Calculations on BiSn₄Au₅ (No. 156) with LDA+SOC yield an average DOS within approximately ±0.2 eV of the Fermi level of 0.354 states/eV per atom.

Calculations on Ga₈P₇Sb (No. 121) ((001)-plane biaxial strain: -1.6%) with GFN1-xTB (tight binding) yield a mean atomic volume of 22.8 Å³/atom.

With hybrid DFT (HSE06), we obtain for wurtzite-derived zinc silicon nitride (+5.4% shear, axes [100] and [010]) a theoretical VBM–CBM gap of 4.79 eV.

Calculations on Ta₅TiGe₃ (No. 146) ((0001)-plane biaxial strain: +0.8%) with hybrid DFT (HSE06) yield a mean atomic volume of 18.0 Å³/atom.

With EAM (force field), we obtain for Fe5Cu3 (R-3m) an elastic tensor component C44 of 30.50 GPa, a ν (Hill average) of 0.379, a polycrystalline P-wave velocity of 4.554 km/s, a transverse wave speed c_T in a polycrystalline solid of 2.009 km/s and an elastic-constant Debye temperature T_D of 295.8 K.

With DFT-PBEsol, we obtain for TiZn₂Se₄ (No. 121) a mean atomic volume of 24.1 Å³/atom.

With PBEsol+DMFT, we obtain for Ni₂Co₃ (No. 123) ((110)-plane biaxial strain: +1.5%) a largest long-lived d-shell local moment in the paramagnetic state of 1.086 Bohr magnetons, a largest instantaneous d-electron local moment of 1.689 Bohr magnetons and a quasi-particle mass in units of the bare band mass of 2.489.

With DFT-PBEsol, we obtain for CuSmGe (No. 63) a formation enthalpy of -0.57 eV per atom.

As measured, Mg2Sn (Fm-3m) has a Debye temperature of 340 K (from elastic constants, from measured elastic constants). With DFT (r2SCAN), we obtain for cubic magnesium stannide a ν (Hill average) of 0.191, a polycrystalline P-wave velocity of 5.131 km/s, a transverse wave speed c_T in a polycrystalline solid of 3.172 km/s and an elastic-constant Debye temperature T_D of 353.3 K.

With DFT-PBEsol, we obtain for Ni₄W₃NbGe₄ (No. 6) ((001)-plane biaxial strain: -0.75%) a mean atomic volume of 13.3 Å³/atom.

With DFT-PBEsol, we obtain for GaAlBr₆ (No. 225) a formation enthalpy of -0.76 eV per atom.

With GFN1-xTB (tight binding), we obtain for MoV₅C₄ (No. 83) a mean atomic volume of 9.4 Å³/atom.

Calculations on Mn₂BeMgTe₄ (No. 8) with SevenNet-l3i5 (machine-learned potential) (remark: doubtful) yield a mean atomic volume of 30.3 Å³/atom.

In experiments on unstrained Ti2Sr3O7 (I4/mmm), the volume is 12.92 Å³/atom (diffraction). With MACE-MPA-0+D3(BJ) (machine-learned potential), we obtain for Ruddlesden–Popper Ti₂Sr₃O₇ (No. 139) ((100)-plane biaxial strain: -0.75%) a mean atomic volume of 12.9 Å³/atom.

With DFT (r2SCAN), we obtain for NiGd₂PbO₅ (No. 71) a net magnetic moment μ of 1.78 μB per atom.

Calculations on Cd₂NaCsSb₂ (No. 164) (uniaxial [1-100] strain of +1.5%) with DFT (r2SCAN) yield a lattice parameter a of 4.929 angstrom, a length of lattice vector c of 9.498 angstrom, a crystallographic density D_x of 5.236 g/cm³, an average distance from each atom to its closest neighbor of 3.109 angstrom, a min. Cd–1NN distance of 2.885 angstrom and a maximum distance from Cd to its first-shell neighbors of 3.374 angstrom.

Calculations on HgMg₂O₃ (No. 10) with r2SCAN-L yield a spectral reflectance at 589 nm of 18.81 %, a n at 589 nm of 2.464, a 589 nm extinction coefficient of 0.374, a n at 193 nm of 1.605 and a 193 nm extinction coefficient of 0.724.

With r2SCAN+rVV10, we obtain for Sn₂AlCo₂ (No. 164) a theoretical VBM–CBM gap of 0.00 eV.

With r2SCAN-L, we obtain for Sc5RhPd4 (P4/mmm) (-2% biaxial strain in the (100) plane) an average DOS within approximately ±0.2 eV of the Fermi level of 0.622 states/eV per atom.

With DFT (r2SCAN), we obtain for Rh₄Sb₄SeS₃ (No. 146) a mean atomic volume of 19.0 Å³/atom.

With WC, we obtain for CuAu₅Ag₄ (No. 10) an average DOS within approximately ±0.2 eV of the Fermi level of 0.267 states/eV per atom.

With DFT-PBEsol, we obtain for Hg₃MgSe₂Te₂ (No. 65) an average DOS within approximately ±0.2 eV of the Fermi level of 0.414 states/eV per atom.

Calculations on SrO₂ (strontium peroxide) (No. 62) with DFT-PBEsol yield an energy at which optical absorption first reaches 10 per micrometre of 5.478 eV, a spectral reflectance at 589 nm of 7.995 %, a n at 589 nm of 1.788, a 589 nm extinction coefficient of 0.000, a n at 193 nm of 2.099 and a 193 nm extinction coefficient of 0.227.

Calculations on Mg₃TeSe₂ (No. 71) with DFT-PBEsol (remark: doubtful) yield an average electronic part of the relative permittivity of 7.460 and a static refractive index n(0) averaged over directions of 2.731.

Calculations on C₆N₄ (tetracyanoethylene) (No. 14) (pressurized to 4 GPa) with r2SCAN+D3(BJ) yield a mean atomic volume of 12.3 Å³/atom.

With r2SCAN+SOC, we obtain for Mn₂HfAs₂ (No. 139) a mean atomic volume of 14.7 Å³/atom.

Calculations on GaNaS₂ (No. 122) with SCAN yield a conduction-band effective mass of 0.31 m_0.

Calculations on Pt₃Ge (No. 140) with OFR2 (remark: doubtful: the average over energy may be far from the value at the Fermi level itself, and can even change the other way) yield an average DOS within approximately ±0.2 eV of the Fermi level of 0.258 states/eV per atom.

Calculations on IrAl₂ (No. 141) with MACE-MPA-0 (machine-learned potential) yield an elastic tensor component C11 of 279.0 GPa, an elastic tensor component C12 of 88.19 GPa, an elastic tensor component C13 of 67.87 GPa, an elastic tensor component C33 of 218.4 GPa and an elastic tensor component C44 of -48.38 GPa.

Measurements on ZnSnO3 (R-3) find an optical gap of 3.7 eV (at an unstated temperature, by optical absorption). With PBE0@PBE, we obtain for ilmenite-type ZnSnO3 (R-3) a theoretical VBM–CBM gap of 4.04 eV.

With PET-OMat-S (machine-learned potential), we obtain for Hf2Co2SiGe3 (Amm2) a mean atomic volume of 15.6 Å³/atom.

Calculations on Ca3Mg2Ge4 (C2/m) with DFT (r2SCAN) yield a formation enthalpy of -0.57 eV per atom.